DFT results

SrCd2Sb2 [P-3m1] / r²SCAN / density 5.976 g/cm³ / mean distance to the nearest neighbour 2.994 Å / lattice constant a 4.755 Å / lattice constant c 7.890 Å / mean distance from the Cd site to its 4 nearest neighbours 2.920 Å; vs observed: a = 4.709, c = 7.822 Å (diffraction)
Pb2SSe [P3m1] / PBEsol / density 6.559 g/cm³ / mean distance to the nearest neighbour 2.909 Å / lattice constant a 5.037 Å / lattice constant c 6.053 Å / mean distance from the Pb site to its 4 nearest neighbours 2.921 Å
BaSn3O4 [Cm] / rev-vdW-DF2 / density 6.262 g/cm³ / mean distance to the nearest neighbour 2.186 Å / lattice constant a 5.255 Å / lattice constant b 4.851 Å / lattice constant c 11.60 Å / β of the conventional cell 90.94 °
SrHfNi2Sb2 [R3m] / PBE / density 7.722 g/cm³ / mean distance to the nearest neighbour 2.632 Å / lattice constant a 4.375 Å / mean distance from the Hf site to its first shell of neighbours 2.409 Å
InAlSb2 [P-4m2] / PBE / density 4.830 g/cm³ / mean distance to the nearest neighbour 2.750 Å / lattice constant a 4.538 Å / lattice constant c 6.431 Å / mean distance from the Al site to its 4 nearest neighbours 2.717 Å
LaLuGa2O6 [P4/mmm] / PBE / density 7.925 g/cm³ / mean distance to the nearest neighbour 2.086 Å / lattice constant a 5.468 Å / lattice constant c 3.850 Å / mean distance from the Ga site to its 6 nearest neighbours 1.931 Å
InB2N3 [C2/m] / r2SCAN+rVV10 / density 4.759 g/cm³ / mean distance to the nearest neighbour 1.552 Å / lattice constant a 15.18 Å / lattice constant b 2.689 Å / lattice constant c 6.743 Å / β of the conventional cell 115.2 °
KCrP2O7 [C2] / PBEsol / density 2.679 g/cm³ / mean distance to the nearest neighbour 1.681 Å / lattice constant a 7.041 Å / lattice constant b 8.234 Å / lattice constant c 5.699 Å / β of the conventional cell 96.13 °
HfZr3O8 [P2] / PBEsol / density 6.573 g/cm³ / mean distance to the nearest neighbour 2.038 Å / lattice constant a 4.965 Å / lattice constant b 5.681 Å / lattice constant c 5.197 Å / β of the conventional cell 90.40 °
YCo3B2 [P6/mmm] / PBE / density 7.315 g/cm³ / mean distance to the nearest neighbour 2.219 Å / lattice constant a 5.006 Å / lattice constant c 3.005 Å / mean distance from the Y site to its 20 nearest neighbours 2.919 Å; vs observed: a = 5.042 Å (298 K)
hawleyite (cadmium sulfide), biaxially strained by -0.75% in the (110) plane / PBEsol / density 4.871 g/cm³ / mean distance to the nearest neighbour 2.519 Å / shortest distance from Cd to its first shell of neighbours 2.519 Å / longest distance from Cd to its first shell of neighbours 2.521 Å / strain normal to the (110) plane 0.782 %; vs observed: unstrained CdS (cubic, F-43m): density = 4.82 g/cm³
Ta2NbC3 [P-6m2] / r²SCAN / density 10.35 g/cm³ / mean distance to the nearest neighbour 2.144 Å / lattice constant a 3.713 Å / lattice constant c 13.19 Å / mean distance from the C site to its 4 nearest neighbours 2.157 Å